Computed values

Ta5Zr3N6 (C2/m, no. 12) was studied in PBEsol, where its near-Fermi-level density of states (DOS, window half-width ≈ 0.4 eV) equals 0.439 states/eV per atom, its Hill-averaged shear modulus G_H equals 130.8 GPa, its Young's modulus (Voigt–Reuss–Hill average) equals 339.8 GPa, its VRH Poisson's ratio equals 0.299, its longitudinal wave speed c_L in a polycrystal equals 6.109 km/s and its aggregate shear-wave velocity V_S equals 3.273 km/s.

Within BEEF-vdW, Co4Ir3 (Immm, no. 71) (at p = 9 GPa) (remark: doubtful) is found to have a volume of 12 Å^3/atom.

Within rVV10, C10H12As2 (P-1, no. 2) is found to have a B_0 of 11 GPa.

Within HSE06, MnInSi (Pnma) is found to have a calculated minimum direct energy gap of 1.367 eV.

germanium oxide (GeO2) (C2/m, no. 12) (uniaxially strained by +1% along [001]) was studied in HSE06, where its volume equals 22 Å^3/atom. Experimentally, unstrained GeO2 (P42/mnm) has a volume of 9.22 Å³/atom (diffraction).

Pb2InYO7 (Imma, no. 74) was studied in r2SCAN, where its D_calc equals 8.169 g/cc, its avg. NN distance r_NN equals 2.180 Å, its unit-cell parameter a equals 7.443 Å, its b-axis lattice constant equals 7.530 Å, its length of lattice vector c equals 10.59 Å and its avg. NN distance at the Pb site (6 neighbors) equals 2.149 Å.

Within MACE-MPA-0 (machine-learned potential), Au2Ti (I4/mmm, no. 139) (+0.75% isotropic strain within the (110) plane) is found to have a volume of 17 Å^3/atom. Experiment gives unstrained Au2Ti (I4/mmm) a volume of 16.74 Å³/atom (diffraction).

Within PBEsol, wolframite-type magnesium tungsten oxide (-0.5% isotropic strain within the (001) plane) is found to have an elastic strain energy of 0.564 meV per atom and an average in-plane stress (σ_xx + σ_yy)/2 (tensile > 0) of -1.332 GPa.

CuNi2 (P-3m1, no. 164) was studied in AM05, where its near-Fermi-level density of states (DOS, window half-width ≈ 0.2 eV) equals 1.375 states/eV per atom, its average Fermi velocity equals 2.431 10⁵ m/s, its spin polarization around the Fermi energy equals -66.57 % and its largest atomic spin magnetic moment equals 0.431 Bohr magnetons.

Within PBEsol, RbVN2 (Fd-3m) (remark: doubtful) is found to have a hole eff. mass (directional harmonic avg.) of 0.254 m_0.

B2 zinc(II) oxide was studied in PBEsol, where its volume equals 9 Å^3/atom. When ZnO (P63mc) is measured, the volume is 11.90 Å³/atom (293 K, diffraction).

AgPt2PdO6 (Cmmm, no. 65) (+2.4% (001) biaxial strain, out-of-plane dimension fixed) was studied in r2SCAN, where its avg. NN distance r_NN equals 2.072 Å, its minimum distance from Ag to its nearest neighbors equals 2.363 Å and its maximum first-shell Ag–neighbour separation r_max equals 2.614 Å.

TiHf2Se4Te2 (C2/m, no. 12) was studied in r²SCAN+rVV10 (remark: doubtful: it includes the strain energy of another functional's geometry), where its formation enthalpy equals -1.3 eV/atom.

Within LDA, CoMn3W2 (R-3m, no. 166) is found to have a near-Fermi-level density of states (DOS, window half-width ≈ 0.2 eV) of 1.038 states/eV per atom.

Within WC, LiHg2AlSe4 (I-4) is found to have a calculated energy band gap of 1.0 eV.

NiZrSi2 (Cmcm, no. 63) was studied in r²SCAN+rVV10, where its near-Fermi-level density of states (DOS, window half-width ≈ 0.2 eV) equals 0.198 states/eV per atom.

Within HSE06, WAlO4 (C2/m) (+2.4% biaxial strain in the (001) plane) is found to have a unit-cell parameter a of 9.324 Å, a b-axis lattice constant of 5.851 Å, a length of lattice vector c of 4.454 Å, a D_calc of 7.518 g/cc, an avg. NN distance r_NN of 1.907 Å and a minimum distance from Al to its nearest neighbors of 1.894 Å. Measurements on WAlO4 (C2/m) find a = 9.069, b = 5.705, c = 4.541 Å (X-ray diffraction, on the paper's own axes). Measurements on unstrained WAlO4 (C2/m) find a density of 7.69 g/cm³ (single crystal).

Within HSE12s, Sn2Cu4Sr (I4/mcm, no. 140) is found to have a calculated energy band gap of 0.0 eV.

Within PBEsol, CoYCa (Cmcm, no. 63) (ferromagnetic) is found to have a calculated energy band gap of 0.0 eV.

Within HSE06, Ba5P2OSe (P4/mmm, no. 123) is found to have a calculated minimum direct energy gap of 1.296 eV, a Hill-averaged shear modulus G_H of 23.65 GPa, a Young's modulus (Voigt–Reuss–Hill average) of 59.41 GPa, an elastic modulus C11 of 84.79 GPa, an elastic modulus C12 of 17.75 GPa and an elastic modulus C13 of 21.04 GPa.

PtRuTa2 (Cmmm, no. 65) (uniaxially strained by -1.6% along [001]) was studied in MACE-MPA-0 (machine-learned potential) (remark: doubtful), where its volume equals 16 Å^3/atom.

Within PBEsol, Sn4GeS4Se (R3m, no. 160) is found to have a volume of 23 Å^3/atom.

L12-ordered AgCu3 was studied in PET-OMat-S (machine-learned potential), where its longitudinal wave speed c_L in a polycrystal equals 4.329 km/s, its aggregate shear-wave velocity V_S equals 2.026 km/s and its elastic Debye temperature θ_D equals 286.6 K.

tetragonal strontium nickel tungstate (uniaxially strained by +2% along [001]) was studied in vdW-DF-cx, where its largest atomic spin magnetic moment equals 1.563 Bohr magnetons. In the lab, Sr2NiWO6 (I4/m) shows an ordered moment of 1.9 μB (for Ni, give or take 0.2, at 1.5 K, by neutron diffraction, on a powder).